Sr16GaHg15 [Fm-3m]
functional: r²SCAN
lattice constant a: 15.85 Å

ordered AlP0.5As0.5 [R3m], (11-20) slab, t_film = 17.9 Å
functional: PBE
mean distance to the nearest neighbour: 2.394 Å
distance between the film's outermost nuclei: 16.55 Å
shortest distance between two atoms: 2.331 Å

V2CO2, scandium at the vanadium position (Sc_{V}) in a sheet, site fraction 1/8
functional: r²SCAN
remark: doubtful
work function: 5.47 eV

CoNi [R-3m], (10-10) slab, t_film = 5.6 Å
functional: AM05
net magnetic moment: 1.23 μB per atom

SnGeSeTe [R3m]
functional: PBEsol
bulk modulus: 45 GPa

MgIrAl2 [Fm-3m], neutral Ir-on-Al antisite, 32-atom cell, from the pure elements
functional: PET-MAD-S 1.6 (machine-learned potential)
formation energy: 0.84 eV

ordered Ga0.5Al0.5As [P3m1], (11-20) slab, t_film = 10.0 Å
functional: PBEsol
surface energy: 0.67 J/m²

hcp Ni [P63/mmc]
functional: PBEsol
density of states within about 0.2 eV of the Fermi level: 1.964 states/eV per atom
mean Fermi velocity: 2.201 10⁵ m/s
spin polarisation near the Fermi level: -83.28 %
largest spin moment on one atom: 0.704 μB
experimental value: Ni (Fm-3m): ordered moment = 0.62 μB (for Ni, neutron scattering)

2H-MoS2 [P6_3/mmc], neutral native molybdenum interstitial (Mo_{i}), 24-atom simulation cell
functional: vdW-DF-cx
remark: doubtful
net spin moment of the cell: 0.093 μB

TlAlF4 [I4/mcm], neutral Tl vacancy, 24-atom cell
functional: LDA
remark: doubtful
net spin moment of the cell: 0.263 μB
largest spin moment on one atom: 0.057 μB

KFe2As2 [I4/mmm]
functional: PBE
density of states within about 0.2 eV of the Fermi level: 0.817 states/eV per atom
spin polarisation near the Fermi level: -67.15 %
largest spin moment on one atom: 0.887 μB

Ti2CoNiSi8 [Cmmm], zirconium at the titanium position (Zr_{Ti}), site fraction 1/4
functional: LDA
remark: doubtful: it includes the strain energy of another functional's geometry
substitution energy: -0.02 eV

beta-TaNO [P21/c], (001) surface, 10.1 Å film
functional: HSE06@PBE
ionization potential: 7.64 eV

TiMoN2 [P-3m1]
functional: PBEsol
density of states within about 0.2 eV of the Fermi level: 0.269 states/eV per atom
mean Fermi velocity: 3.664 10⁵ m/s

gamma-Ni2SiO4, gallium at the silicon position (Ga_{Si}), site fraction 1/4
functional: PBEsol
lattice constant a: 8.061 Å
mean distance from the doped site to its 4 nearest neighbours: 1.869 Å
change in volume per atom: 1.502 %

PbScAlSnO6 [R3]
functional: r²SCAN
volume: 12.1 Å³ per atom

CdZn4Se5 [I-4m2], (100) surface, 4.1 Å film
functional: PBE
mean distance to the nearest neighbour: 2.422 Å
distance between the film's outermost nuclei: 2.599 Å
shortest distance between two atoms: 2.396 Å

Zr3Si5C8 [P-4]
functional: PBEsol
computed widest gap near the Fermi level: 0.289 eV
computed gap between filled and empty levels: 0.289 eV

Al2InGaTe4 [I222]
functional: PET-OMAD-S (machine-learned potential)
highest zone-centre vibration of the computed cell: 299.5 cm⁻¹

ordered Sn0.25Si0.75 [Fmm2], (010) slab, H-passivated thin film, t = 19.2 Å
functional: PBE
ionization potential: 4.29 eV

In2GaN3 [Cmc21], (100) surface, 10.4 Å film
functional: PBEsol
ionization potential: 5.27 eV

Ba2ZrTiO6 [Fm-3m], Hf substituting for Zr, 1 in 4
functional: MACE-MPA-0 (machine-learned potential)
substitution energy: -0.68 eV

SnGe3Si2N8 [Pm], neutral N vacancy (site 3 of 8), 42-atom cell
functional: r²SCAN
largest spin moment on one atom: 0.065 μB

Ti3MoSi8 [Imm2], neutral antisite molybdenum on the titanium sublattice (Mo_{Ti}) (site 2 of 2), 36-atom simulation cell
functional: PBE
density of states within about 0.4 eV of the Fermi level: 0.440 states/eV per atom

In4AlAs2Sb3 [Cm], (010) surface, 4.5 Å film
functional: HSE06
computed smallest direct gap: 2.105 eV

TlGaSeTe [R3m], sheet, 1 layer
functional: rev-vdW-DF2
computed smallest direct gap: 1.274 eV

ZrCoBi [F-43m], neutral Zr vacancy, 24-atom cell
functional: r²SCAN
mean outward shift of the defect site's first shell of neighbours: 0.007 Å
largest shift of a host atom: 0.044 Å

monoclinic Cr3Se4 [C2/m], (110) slab, t_film = 3.5 Å
functional: PBE
density of states within about 0.2 eV of the Fermi level: 0.553 states/eV per atom
spin polarisation near the Fermi level: 100 %
largest spin moment on one atom: 3.337 μB

Ga6As5Sb [P1], neutral native arsenic interstitial (As_{i}), 24-atom simulation cell
functional: PBEsol
largest shift of a host atom: 1.268 Å

CrFeSb2 [P-3m1], (10-10) slab, t_film = 10.2 Å
functional: PET-OMat-S (machine-learned potential)
surface energy: 1.02 J/m²

SbAs [R3m]
functional: LDA
volume: 24.6 Å³ per atom
experimental value: SbAs (R-3m): volume = 25.35 Å³/atom (diffraction)

Ta2NbCr3N6 [P31m]
functional: optB86b-vdW
net magnetic moment: 0.36 μB per atom